crystal	space group	system	method	result	lab value
Ni2SiO4	Cmmm	-	r²SCAN+U+rVV10	mass per unit volume 5.15 g/cm^3; E_compound − E_competing phases 93 meV/atom	Ni2SiO4 (olivine, Pnma): density = 4.917 g/cm³ (298 K, X-ray diffraction)
ScCu4Be	P-6m2	-	r²SCAN	mean atomic volume 13.1 Å3/atom	-
WHgO4	Pnc2	-	r²SCANh	calculated energy band gap 3.60 eV	-
Sn	C2/m	-	r²SCAN	mean atomic volume 34.1 Å3/atom	Sn (I41/amd): volume = 27.06 Å³/atom (298 K, diffraction)
Cr2O3F3	Fdd2	-	r²SCAN+rVV10	net magnetic moment μ 0.38 μB per atom	-
K2Cu2CdC6N6	C2/m	-	r²SCAN	mass per unit volume 2.51 g/cm^3; cohesive energy (E_coh) 4.91 eV/atom	-
WCu2O4	Fmm2	-	r²SCAN	mean atomic volume 13.2 Å3/atom	WCu2O4 (P1): volume = 12.58 Å³/atom (diffraction)
Y3Ni2Zn2Si4	C2/m	-	r²SCAN	modulus of rigidity 80 GPa; elastic modulus 194 GPa	-
MnCdS2	P3m1	element: Mn	r²SCAN+U+V	average linear-response Hubbard U (r2SCAN) 5.40 eV; average metal–ligand intersite Hubbard V from linear response (r2SCAN) 0.29 eV	-
PtZnSr3O6	R-3c	-	r²SCAN	formation energy per atom -2.25 eV/atom	-
La2H4Te	P-3m1	-	r²SCANh	calculated direct band gap 1.90 eV; mass per unit volume 5.87 g/cm^3	-
Li3Ag2F6	P1	-	r²SCAN	formation energy per atom -2.23 eV/atom	-
Mn2NBr	P4/mmm	-	r²SCAN+rVV10	net magnetic moment μ 0.00 μB per atom	-
Cu3Si	Pm-3m	-	r²SCAN	net magnetic moment μ 0.00 μB per atom	-
NaKS	Pnma	-	r²SCAN	mean atomic volume 24.9 Å3/atom	-
CsFeC2O6	R-3c	-	r²SCAN	highest magnetic moment on any atom 3.96 μ_B; net magnetization 0.00 T; energy gain of the FM state over the most stable alternative spin configuration -31 meV per magnetic atom	-